- Ge2N2O (I4/mmm): SevenNet-l3i5 (machine-learned potential) atomic volume 14 A^3/atom; vs lab value: Ge2N2O (Cmc21): volume = 13.68 Å³/atom (diffraction)